PET-OMat-S (machine-learned potential) predicts that cubic Na$_3$NbS$_4$ [I$\bar{4}$3m, #217] has a C$_{11}$ of 40.72 GPa, a C$_{12}$ of 12.40 GPa and a C$_{44}$ of -7.86 GPa. PBE predicts that rhombohedral Ge$_3$Hf$_3$N$_8$ [R3, #146] has a C$_{11}$ of 173.4 GPa, a C$_{12}$ of 114.5 GPa, a C$_{13}$ of 123.9 GPa, a C$_{33}$ of 244.1 GPa and a C$_{44}$ of 40.11 GPa. PBEsol predicts that tetragonal O$_2$Sn [P4$_2$/nmc, #137] (remark: doubtful: the cell is unstable against strain in DFT) has a C$_{11}$ of 274.1 GPa, a C$_{12}$ of 249.6 GPa, a C$_{13}$ of 75.94 GPa, a C$_{33}$ of 211.4 GPa, a C$_{44}$ of -16.21 GPa and a G$_{Hill}$ of 27.18 GPa. When O2Sn (P42/mnm) is measured, the shear modulus is 101.8 GPa (single crystal, average of measured elastic constants). PET-OMat-S (machine-learned potential) gives tetragonal Al$_2$BiGaSb$_4$ [P$\bar{4}$m2, #115] (remark: doubtful: the cell is unstable against strain in DFT) a C$_{11}$ of 63.11 GPa, a C$_{12}$ of 20.17 GPa, a C$_{13}$ of 33.55 GPa, a C$_{33}$ of 66.59 GPa and a C$_{44}$ of -223.6 GPa. PBEsol predicts that trigonal CdN$_2$Si [P3m1, #156] (cell parameters taken from ZnSiN$_2$) has a C$_{11}$ of 225.5 GPa, a C$_{12}$ of 324.6 GPa, a C$_{13}$ of 267.8 GPa, a C$_{33}$ of 619.7 GPa and a C$_{44}$ of -950.4 GPa. PBEsol predicts that TiPd2Ag [Fm-3m] (remark: doubtful: the cell is unstable against strain in DFT) has a C$_{11}$ of 119.8 GPa, a C$_{12}$ of 197.3 GPa and a C$_{44}$ of 73.77 GPa. SevenNet-l3i5 (machine-learned potential) gives cubic GeTi [F$\bar{4}$3m, #216] (remark: doubtful: the cell is unstable against strain in DFT) a C$_{11}$ of 38.61 GPa, a C$_{12}$ of 35.59 GPa and a C$_{44}$ of -1.07 GPa. SevenNet-l3i5 (machine-learned potential) gives LaScO3 [P3m1] a C$_{11}$ of 162.5 GPa, a C$_{12}$ of 129.5 GPa, a C$_{13}$ of 56.50 GPa, a C$_{33}$ of 100.4 GPa and a C$_{44}$ of 48.14 GPa. SevenNet-0 (machine-learned potential) gives CsCl-type IrTi (remark: doubtful: the cell is unstable against strain in DFT) a C$_{11}$ of 215.0 GPa, a C$_{12}$ of 231.2 GPa and a C$_{44}$ of 68.33 GPa. PBEsol predicts that tetragonal I$_2$K$_4$Se$_2$Sr [P4/mmm, #123] has a C$_{11}$ of 15.03 GPa, a C$_{12}$ of 15.11 GPa, a C$_{13}$ of 9.09 GPa, a C$_{33}$ of 14.85 GPa and a C$_{44}$ of 2.49 GPa. SCAN gives Ta [Fm-3m] (remark: doubtful: the cell is unstable against strain in DFT) a C$_{11}$ of 82.12 GPa, a C$_{12}$ of 260.0 GPa and a C$_{44}$ of 30.01 GPa. SevenNet-l3i5 (machine-learned potential) gives rhombohedral GaPbPd$_5$ [R3m, #160] a C$_{11}$ of 159.5 GPa, a C$_{12}$ of 145.3 GPa, a C$_{13}$ of 97.89 GPa, a C$_{33}$ of 186.0 GPa and a C$_{44}$ of 7.42 GPa. PBE+D3(BJ) predicts that SnCdO2 [P4mm] (on the lattice of SnZnO2) has a C$_{11}$ of 48.09 GPa, a C$_{12}$ of 78.76 GPa, a C$_{13}$ of 19.50 GPa, a C$_{33}$ of 36.66 GPa and a C$_{44}$ of -29.80 GPa. PET-OMat-S (machine-learned potential) predicts that trigonal GaLaN$_3$Sc [P3m1, #156] has a C$_{11}$ of 167.2 GPa, a C$_{12}$ of 180.6 GPa, a C$_{13}$ of 82.67 GPa, a C$_{33}$ of 295.5 GPa and a C$_{44}$ of 17.84 GPa. PET-OMat-S (machine-learned potential) gives fluorite H$_2$Hf [Fm$\bar{3}$m, #225] (remark: doubtful: the cell is unstable against strain in DFT) a C$_{11}$ of 77.65 GPa, a C$_{12}$ of 158.3 GPa and a C$_{44}$ of -18.10 GPa. LDA predicts that tetragonal CdO$_2$Pb [P4mm, #99] (remark: doubtful: the cell is unstable against strain in DFT) has a C$_{11}$ of 65.05 GPa, a C$_{12}$ of 96.49 GPa, a C$_{13}$ of 22.57 GPa, a C$_{33}$ of 27.71 GPa and a C$_{44}$ of 4.60 GPa. SevenNet-l3i5 (machine-learned potential) predicts that trigonal CCa$_2$OSr [P3m1, #156] has a C$_{11}$ of 42.91 GPa, a C$_{12}$ of 3.60 GPa, a C$_{13}$ of -0.11 GPa, a C$_{33}$ of -0.14 GPa and a C$_{44}$ of -0.02 GPa. MACE-MPA-0 (machine-learned potential) predicts that trigonal LiS$_2$Sb [P3m1, #156] has a C$_{11}$ of 39.80 GPa, a C$_{12}$ of 45.20 GPa, a C$_{13}$ of 20.81 GPa, a C$_{33}$ of 40.03 GPa and a C$_{44}$ of 11.48 GPa. PET-OMat-S+D3(BJ) (machine-learned potential) gives trigonal ClNPbZn [P3m1, #156] (remark: doubtful: the cell is unstable against strain in DFT) a C$_{11}$ of 66.48 GPa, a C$_{12}$ of 24.32 GPa, a C$_{13}$ of 7.39 GPa, a C$_{33}$ of 33.03 GPa and a C$_{44}$ of -3.36 GPa. CHGNet 0.3.0 (machine-learned potential) predicts that fcc Fe (remark: not the ground state) has a C$_{11}$ of 31.51 GPa, a C$_{12}$ of 53.11 GPa and a C$_{44}$ of 67.37 GPa. Measurements on it find a C11 of 154 GPa (fcc, 1428 K), a C12 of 122 GPa (fcc, 1428 K) and a C44 of 77 GPa (fcc, 1428 K). PET-OMat-S (machine-learned potential) gives RbTlTe2 [P63/mmc] a C$_{11}$ of -13.45 GPa, a C$_{12}$ of 63.95 GPa, a C$_{13}$ of 14.50 GPa, a C$_{33}$ of 36.24 GPa and a C$_{44}$ of 4.86 GPa. MACE-MPA-0 (machine-learned potential) predicts that Pb2ZnS3 [I4/mmm] has a C$_{11}$ of 55.46 GPa, a C$_{12}$ of 27.13 GPa, a C$_{13}$ of 3.10 GPa, a C$_{33}$ of 25.33 GPa and a C$_{44}$ of -3.69 GPa. PET-OMat-S+D3(BJ) (machine-learned potential) predicts that trigonal ordered Ge$_{0.5}$Si$_{0.5}$P [P3m1, #156] has a C$_{11}$ of 139.4 GPa, a C$_{12}$ of 33.58 GPa, a C$_{13}$ of 3.05 GPa, a C$_{33}$ of 36.35 GPa and a C$_{44}$ of -14.76 GPa. MACE-MPA-0 (machine-learned potential) predicts that rhombohedral O$_2$SnZn [R3m, #160] has a C$_{11}$ of 104.9 GPa, a C$_{12}$ of 58.93 GPa, a C$_{13}$ of -3.79 GPa, a C$_{33}$ of 8.28 GPa and a C$_{44}$ of -6.09 GPa.